Computed values

At the QSGW with the vertex level, rhombohedral Ba2SbI (R-3m) shows a quasiparticle band gap from QSGW including vertex corrections of 2.15 eV and a minimum direct band gap from QSGW with vertex corrections of 2.22 eV.
According to HSE, trigonal CsPbSb (P3m1) has a calculated bandgap of 0.7 eV.
According to r²SCAN, a (201) slab of tetragonal Mn2Ni8Ga3Al2Si (P4mm) has a specific surface energy of 1.7 J/m2.
According to r²SCAN, hexagonal Ti5Ge3 (P63/mcm) has a ρph(300 K) along the best-conducting direction (r2SCAN, SOC-corrected where applicable) of 36.64 μΩ·cm.
At the HSE06 with independent particles level, alpha-TeO2 (P41212) shows a constringence from HSE06 hybrid-functional bands of 21.7, a HSE06 high-frequency dielectric constant in the independent-particle approximation of 4.44 and an α at 193 nm based on the HSE06 electronic structure of 72.22 per μm. In experiments on it, the electronic permittivity is 5.38 (alpha, tetragonal paratellurite, single crystal, along c, 300 K, FT-IR reflectance).
According to rev-vdW-DF2, cubic NF3 (nitrogen(III) fluoride) (Fd-3) has an E_f of -0.5 eV atom⁻¹.
At the r²SCAN+rVV10 level, rhombohedral BaSb2B2O7 (R32) shows a magnetic moment of 0.0 μB/atom.
At the rev-vdW-DF2 level, CaZnOSe (R3m) shows a magnetic moment of 0.0 μB/atom.
At the r²SCAN+rVV10 level, rhombohedral Sc2HfB6 (R-3m) shows a bulk elastic modulus of 219 GPa.
At the r²SCAN level, AgCuIn2S4 (R3m) shows a shear modulus of 19 GPa and an E of 53 GPa.
According to r²SCAN, monoclinic Li4Pd (C2/m) has an E_f of -0.2 eV atom⁻¹.
According to r²SCANh, triclinic HfWO5 (P-1) has a volume per atom of 12 Å³ per atom.
According to G0W0 with spin-orbit coupling, rhombohedral Cs4BaSr3Sb3AsO12 (R3) has a calculated bandgap of 5.6 eV.
At the r²SCAN level, triclinic Y11AlF36 (P1) shows a volume per atom of 12 Å³ per atom.
At the Meep, on r²SCAN+U with the gap of HSE06 level, cubic BiCu7O12 (Im-3) shows a 248 nm extinction ratio as a wire-grid polarizer of 20.3 dB and a 248 nm transmittance as a wire-grid polarizer of 43 %.
At the r²SCAN level, trigonal Zr2NbBeB5 (P3m1) shows a bulk elastic modulus of 239 GPa.
At the RPBE level, orthorhombic Dy2Ni3B6 (Cmmm) (compare: mixture) (remark: 4f levels left out) shows a GGA-RPBE atomic volume of 10.80 Å³ per atom and a RPBE enthalpy of formation ΔHf at 0 K of -0.550 eV atom⁻¹.
At the HSE level, tetragonal Zn2BeS3 (P-4m2) shows a calculated bandgap of 3.8 eV.
According to MPB, on r²SCAN+rVV10 with the gap of HSE06, tetragonal CsGa2Al2Sb3Te2 (P-4m2) has a shortest wavelength with anomalous dispersion in a waveguide of 1049 nm.
According to r²SCAN, tetragonal V6IrSi (P-4m2) has a mass per unit volume of 8.32 g/cm³, a decomposition energy (negative if stable) of 4 meV atom⁻¹, a cohesion energy of 5.51 eV atom⁻¹ and a density of states at the Fermi energy of 0.88 per eV per atom.
According to Boltzmann equation in r²SCAN+rVV10, rhombohedral GaGe2AsTe6 (R3) (temperature: 300) has a directionally averaged lattice thermal conductivity κL at 300 K from the r2SCAN phonon BTE of 1.31 W m-1 K-1, a r2SCAN BTE phonon thermal conductivity κph in the direction of poorest heat conduction at 300 K of 0.66 W m-1 K-1, a κph anisotropy ratio (max/min, 300 K, r2SCAN-BTE) of 2.51, an average phonon broadening relative to mode frequency at 300 K from the BTE with the r2SCAN functional of 4.40 % and a r2SCAN BTE coherent share of κ_lat at 300 K of 11.00 %.
According to r²SCAN+U, Gd3BiTi4O14 (P21) has a bulk elastic modulus of 161 GPa.
According to HSE, H-LaBO3 (P21/m) has a calculated bandgap of 6.2 eV.
According to r²SCAN, WC-type tantalum mononitride has a mass per unit volume of 15.03 g/cm³, a cohesion energy of 7.71 eV atom⁻¹ and a density of states at the Fermi energy of 0.027 per eV per atom. As measured, TaN (hexagonal, P-62m) has a cohesive energy of 7.8 eV per atom (atomization enthalpy at 298 K, thermochemical cycle). As measured, TaN (phase not stated) has a density of 14.4 g/cm³.